First-principles data

Within MEAM (force field), omega-titanium ((10-10) plane strained biaxially by +1%) is found to have a volume of 18 Å^3/atom. Measurements on unstrained Ti (P63/mmc) find a volume of 17.64 Å³/atom (diffraction).